Computed values

CSi3Ta4 (space group Pm-3m)
functional: MACE-MPA-0 (machine-learned potential)
bulk modulus K: 189 GPa

ordered Ge0.25Sn0.5Si0.25O2 (space group Pmmm)
functional: rigid-ion Morse (force field)
bulk modulus K: 254 GPa

ordered Al0.5Ga0.5InO3 (space group R3)
functional: MACE-MPA-0 (machine-learned potential)
bulk modulus K: 168 GPa

Al5Co2Rh3 (space group C2/m)
functional: SevenNet-0 (machine-learned potential)
bulk modulus K: 178 GPa

ordered W0.5Mo0.5SSe (space group Pm)
functional: SevenNet-l3i5+D3(BJ) (machine-learned potential)
bulk modulus K: 52 GPa

ordered MgSi0.25Ge0.75N2 (space group P1)
functional: PET-OMat-S (machine-learned potential)
bulk modulus K: 150 GPa

zinc-blende InSb (space group F-43m)
functional: MACE-MPA-0+D3(BJ) (machine-learned potential)
bulk modulus K: 45 GPa
observed: bulk modulus = 46.5 GPa (300 K, from single-crystal elastic constants)

ordered In0.6Al0.4As (space group Imm2)
functional: PET-OMAD-S (machine-learned potential)
bulk modulus K: 58 GPa

AgPt (space group P4/mmm)
functional: PBE
bulk modulus K: 157 GPa

Ta4As3P (space group C2)
functional: PET-OMat-S (machine-learned potential)
bulk modulus K: 181 GPa

Cd4Se3Te3Zn2 (space group Cm)
functional: LDA
bulk modulus K: 53 GPa

ordered Sn0.25Si0.75 (space group Cm)
functional: PET-OMat-S (machine-learned potential)
bulk modulus K: 67 GPa

AlCo2Fe (space group P4/mmm)
functional: EAM (force field)
bulk modulus K: 139 GPa

CsPbBr2Cl (space group P4/mmm)
functional: LDA
bulk modulus K: 27 GPa

BLaNiP (space group P4/nmm)
functional: PBEsol
bulk modulus K: 115 GPa

TiNiSi2 (space group P4/mmm)
functional: PET-OMat-S (machine-learned potential)
bulk modulus K: 144 GPa

VMoN2 (space group P3m1)
functional: PET-OMat-S (machine-learned potential)
bulk modulus K: 343 GPa

Ge4SiSn (space group Imm2)
functional: PET-OMat-S (machine-learned potential)
bulk modulus K: 54 GPa

ordered Si0.375Ge0.625 (space group P-43m)
functional: PBE
bulk modulus K: 71 GPa

YScAl2O6 (space group R3)
functional: LDA
bulk modulus K: 198 GPa

AgAu3 (space group Pm-3m)
functional: PET-OMAD-S (machine-learned potential)
bulk modulus K: 145 GPa

ordered In0.75Ga0.25Sb (space group P-43m)
functional: SevenNet-l3i5 (machine-learned potential)
bulk modulus K: 35 GPa

BaPbZr2O6 (space group Pmm2)
functional: MACE-MPA-0 (machine-learned potential)
bulk modulus K: 137 GPa

sphalerite-type cadmium selenide
functional: PBE
bulk modulus K: 45 GPa
observed: CdSe (P63mc): bulk modulus = 53.4 GPa